First-principles data

At the r2SCAN level, Ti2GaSi [P21] shows an energy of formation of -0.67 eV per atom.
In experiments on AlPO4 (phase not stated), the formation enthalpy is -1733.8 kJ/mol, or -2.9949 eV/atom (single crystal, 298 K). At the r2SCAN level, AlPO4 [Cc] shows an energy of formation of -2.66 eV per atom.
At the HSE06 level, Ba2MgIrO6 [Fm-3m] shows a calculated least direct gap of 1.79 eV, a density of 7.44 g/cm³ and an energy above competing phases of -54 meV/atom.
According to r2SCAN, Ge3MoN3 [P-3m1] has an energy of formation of -0.18 eV per atom.
According to HSE06, FeNb5O14 [P-1] (remark: the magnetic order is undecided) has a net moment of 0.00 μB per atom.
At the r2SCAN level, Ni3SnN [Pm-3m] shows an energy of formation of -0.01 eV per atom.
According to r²SCAN+U, CuFeHf2O6 [P-1] has a density of 7.89 g/cm³ and an energy above competing phases of 75 meV/atom.
At the PBEsol level, ScHf2Ni9 [R-3m] shows a shear modulus of 82 GPa and a Young's modulus of 215 GPa.
According to r2SCAN, Ag3Fe3Sc2O3F12 [R32] has a largest atomic moment of 3.73 μB, a magnetisation of 0.00 T and a lead of parallel spins over the best other order of -269 meV per magnetic atom.
At the r²SCAN+U+rVV10 level, Ca3Cu8O11 [Ama2] shows a bulk modulus of 136 GPa.
At the r2SCAN level, NdVAsO [P4/nmm] shows a density of 6.55 g/cm³, an energy above competing phases of 28 meV/atom and a states at Fermi level of 0.38 per eV per atom.
When Ni2ZrGa (Fm-3m) is measured, the volume is 14.21 Å³/atom (diffraction). According to r2SCAN, Heusler Ni2ZrGa [Fm-3m] has a volume of 13.9 Å³ per atom.